{"formula": "trigonal CsAgPtF6", "sg": "P312, #149", "xc": "rev-vdW-DF2", "remark": "doubtful", "effective mass of electrons [m_e]": 3.43}
{"formula": "KTiF2Cl2", "sg": "P4/mmm", "xc": "r²SCAN-L", "N(E) within ~0.2 eV of E_F [states/eV per atom]": 0.405, "DOS spin polarization near E_F [%]": 100, "maximum atom-resolved spin moment [μ_B]": 0.900}
{"formula": "rhombohedral MoWO3", "sg": "R3c, #161", "xc": "r2SCAN", "ΔH_f [eV/atom]": -1.78}
{"formula": "trigonal SrIr2O6", "sg": "P-31m, #162", "case": "sheared by +1.8% between the [11-20] and [1-100] axes", "xc": "r2SCAN", "N(E) within ~0.2 eV of E_F [states/eV per atom]": 0.511, "DOS spin polarization near E_F [%]": 51.79, "maximum atom-resolved spin moment [μ_B]": 0.490}
{"formula": "hexagonal Ti4C2PSe", "sg": "P-6m2, #187", "xc": "PBEsol+DMFT", "largest screened d-shell local moment in the paramagnetic phase [μ_B]": 0.115, "highest instantaneous on-site magnetic moment of the d electrons [μ_B]": 1.557, "quasiparticle mass enhancement 1/Z": 1.144}
{"formula": "rhombohedral Mg2Hg3STe4", "sg": "R3m, #160", "xc": "HSEsol", "theoretical E_g (direct) [eV]": 0.234}
{"formula": "Fe9Zn2Cd", "sg": "Cmmm", "xc": "PBEsol+DMFT", "largest screened d-shell local moment in the paramagnetic phase [μ_B]": 1.281, "highest instantaneous on-site magnetic moment of the d electrons [μ_B]": 2.127, "quasiparticle mass enhancement 1/Z": 2.801}
{"formula": "trigonal Rb2La2SSe3", "sg": "P3m1, #156", "xc": "GW (G0W0 from r²SCAN)", "theoretical energy gap [eV]": 3.57}
{"formula": "zinc-blende SiC", "case": "+0.5% isotropic strain within the (110) plane", "experiment": "unstrained SiC (F-43m): volume 10.35 Å³/atom (diffraction)", "xc": "PET-MAD-S 1.6 (machine-learned potential)", "mean atomic volume [Å³/atom]": 10.4}
{"formula": "ScMoV4", "sg": "F-43m", "xc": "PET-OMat-S (machine-learned potential)", "elastic modulus C11 [GPa]": 132.4, "elastic modulus C12 [GPa]": 147.8, "elastic modulus C44 [GPa]": 13.15}
{"formula": "orthorhombic KTlSeS", "sg": "Ima2, #46", "case": "+0.75% [010] uniaxial strain", "xc": "LDA", "theoretical energy gap [eV]": 1.13}
{"formula": "tetragonal LaRu2Si2N", "sg": "I4/mmm, #139", "case": "-1.5% [110] uniaxial strain", "xc": "r²SCAN+SOC", "N(E) within ~0.2 eV of E_F [states/eV per atom]": 0.262, "strain energy per atom [meV per atom]": 2.255, "uniaxial stress σ (positive in tension) [GPa]": -3.045}
{"formula": "rhombohedral Ca2PCl", "sg": "R-3m, #166", "xc": "PBEsol", "lowest optical-branch frequency at the BZ center (negative for an imaginary mode) [cm-1]": 95.20, "direction-averaged optical dielectric constant": 5.743, "coefficient of linear expansion at 300 K averaged over the three principal axes [ppm/°C]": 22.91, "basal-plane linear expansion coefficient α_⊥ at 300 K [ppm/°C]": 19.23, "linear thermal expansivity along c at 300 K [ppm/°C]": 30.29, "overall Grueneisen parameter (T = 300 K)": 1.675}
{"formula": "monoclinic Hf2ZrS2Se4", "sg": "C2/m, #12", "case": "-1% isotropic strain within the (001) plane", "xc": "rev-vdW-DF2", "mean atomic volume [Å³/atom]": 24.0}
{"formula": "orthorhombic CH3Cl", "sg": "Cmc21, #36", "case": "pressurized to 6 GPa", "xc": "HSE06+D3", "lowest optical-branch frequency at the BZ center (negative for an imaginary mode) [cm-1]": 121.1}
{"formula": "tetragonal AlInO2", "sg": "I4mm, #107", "xc": "r²SCAN+D4", "mean atomic volume [Å³/atom]": 14.9}
{"formula": "Zr2BiSb", "sg": "R3m", "case": "-0.75% uniaxial strain along [0001]", "xc": "r2SCAN", "lattice parameter a [Å]": 4.101, "unit cell dimension c [Å]": 21.24, "mass density [g/cm³]": 8.265, "mean nearest-neighbour (NN) spacing [Å]": 2.907, "min. Zr–1NN distance [Å]": 2.858, "longest Zr bond length in the first coordination shell [Å]": 3.062}
{"formula": "Sr2CuO3", "sg": "Immm", "case": "-1% biaxial strain in the (010) plane", "experiment": "unstrained Sr2CuO3 (Immm): volume 14.54 Å³/atom (diffraction)", "xc": "LDA", "mean atomic volume [Å³/atom]": 13.6}
{"formula": "monoclinic BaAl2O4", "sg": "C2, #5", "case": "-3.6% [001] uniaxial strain", "xc": "PBEsol", "remark": "doubtful", "min. Ba–1NN distance [Å]": 2.655}
{"formula": "monoclinic MgV2O6", "sg": "C2/m, #12", "experiment": "volume 11.28 Å³/atom (diffraction)", "xc": "PBEsol", "mean atomic volume [Å³/atom]": 13.2}
{"formula": "Y2RuNi", "sg": "P4/mmm", "xc": "PBEsol+DMFT", "largest screened d-shell local moment in the paramagnetic phase [μ_B]": 0.070, "highest instantaneous on-site magnetic moment of the d electrons [μ_B]": 1.445, "quasiparticle mass enhancement 1/Z": 1.217}
{"formula": "BeP", "sg": "C2/m", "xc": "r2SCAN", "mass density [g/cm³]": 2.707, "mean nearest-neighbour (NN) spacing [Å]": 2.196, "lattice parameter a [Å]": 9.484, "b-axis lattice constant [Å]": 3.221, "unit cell dimension c [Å]": 3.413, "interaxial angle β in the conventional cell [degrees]": 109.7}
{"formula": "Mg2HfO4", "sg": "C2/m", "xc": "PET-OMAD-S (machine-learned potential)", "bulk elastic modulus [GPa]": 137}
{"formula": "A-type Y2O3", "sg": "P-3m1", "case": "+2.25% uniaxial strain along [1-100]", "xc": "BEEF-vdW", "strain energy per atom [meV per atom]": 1.052, "uniaxial stress σ (positive in tension) [GPa]": 1.042}
{"formula": "2H-CuAlO2", "sg": "P63/mmc, #194", "xc": "HSE06", "theoretical energy gap [eV]": 3.51}
{"formula": "CdZn4O5", "sg": "R3m", "case": "+1% biaxial strain in the (0001) plane", "xc": "HSE06", "theoretical energy gap [eV]": 1.76}
{"formula": "tetragonal Au2HgSiTe4", "sg": "I-42m, #121", "xc": "MACE-MPA-0 (machine-learned potential)", "mean atomic volume [Å³/atom]": 32.1}
{"formula": "tetragonal Hf3Ru2Cu", "sg": "P4/mmm, #123", "xc": "MACE-MPA-0 (machine-learned potential)", "lowest optical-branch frequency at the BZ center (negative for an imaginary mode) [cm-1]": 56.15}
{"formula": "tetragonal ScAl2N3", "sg": "I-4m2, #119", "case": "[001] axis strained by +2%, remaining dimensions unchanged", "xc": "DD-RSH-CAM", "theoretical E_g (direct) [eV]": 4.252}
{"formula": "monoclinic ZrTiBr8", "sg": "P2, #3", "xc": "rVV10", "remark": "doubtful", "direction-averaged hole mass m_h (harmonic mean) [m_e]": 0.963}
{"formula": "trigonal LuMn2Sb2", "sg": "P-3m1, #164", "xc": "vdW-DF2", "mean atomic volume [Å³/atom]": 25.4}
{"formula": "orthorhombic SiH3Br", "sg": "Cmc21, #36", "case": "pressurized to 4 GPa", "xc": "evGW@r²SCAN", "theoretical energy gap [eV]": 7.39}